scandium(III) fluoride (space group No. 163)
functional: r2SCAN
bulk modulus: 30 GPa
experimental value: ScF3 (Pm-3m): bulk modulus = 60 GPa (powder, high-pressure diffraction in silicone oil)